DFT results

Compound	Space group	Case	Method	Remark	Incompressibility [GPa]	expt.
AuNi3	Pm-3m	-	DFT (PBE)	-	177	-
trigonal SnSi$_5$	P31m	-	DFT (PBE)	-	76	-
SnCuPF	P4/mmm	-	PET-MAD-S 1.6 (machine-learned potential)	-	73	-
rhombohedral Mg$_2$HfGeO$_6$	R3	-	SevenNet-0 (machine-learned potential)	-	147	-
orthorhombic MgSn$_3$O$_4$	Amm2	-	PET-OMat-S (machine-learned potential)	-	61	-
trigonal MoSnSi	P3$_2$12	-	r²SCAN+D3(BJ)	-	174	-
PdNi3Si4	Pm	-	MACE-MPA-0 (machine-learned potential)	-	159	-
trigonal ordered In$_{0.25}$Ga$_{0.75}$Se	P3m1	-	PET-MAD-S 1.6+D3(BJ) (machine-learned potential)	-	32	-
rhombohedral VAlCSi	R3m	-	PET-OMat-S (machine-learned potential)	-	152	-
tetragonal ordered CsBr$_{0.5}$I$_{0.5}$	P4/mmm	-	MACE-MPA-0 (machine-learned potential)	-	11	-
monoclinic H$_2$ZnSiO$_4$	Pm	-	MACE-MPA-0 (machine-learned potential)	-	108	-
Nb2Ir3Co3	P-4m2	-	MACE-MPA-0 (machine-learned potential)	-	287	-
monoclinic ZrVSi$_2$	P2$_1$/m	-	PET-MAD-S 1.6 (machine-learned potential)	-	151	-
SiGe	Cm	-	DFT (PBEsol)	-	81	-
Ni3Ag4	I4/mmm	-	MACE-MPA-0 (machine-learned potential)	-	108	-
PbSi2Ge3	Cm	-	DFT (PBE)	-	55	-
InB2N2P	P3m1	-	MACE-MPA-0 (machine-learned potential)	doubtful: it relaxed to a cell whose proportions differ from the given one's by over 8%	184	-
rhombohedral AuScSSe	R3m	-	SevenNet-l3i5 (machine-learned potential)	doubtful: it relaxed to a cell whose proportions differ from the given one's by over 8%	28	-
Ni3Zn3GaPb	Amm2	-	PET-OMat-S (machine-learned potential)	-	89	-
tiemannite (mercury(II) selenide)	-	-	SevenNet-0 (machine-learned potential)	-	42	bulk modulus = 51.66 GPa (ultrasonic elastic constants)
trigonal MgCd$_2$S$_3$	P3m1	-	SevenNet-l3i5 (machine-learned potential)	-	52	-
hexagonal KSr$_2$AsI$_2$	P$\bar{6}$m2	-	PET-OMAD-S (machine-learned potential)	-	22	-
trigonal NbS$_2$ (niobium(IV) sulfide)	P$\bar{3}$m1	-	PBE+D3(BJ)	-	53	NbS2 (phase not stated): bulk modulus = 57 GPa
tetragonal ordered Hf$_{0.5}$Zr$_{0.5}$B	P4/mmm	on the lattice of HfZrC2	DFT (PBE)	-	259	-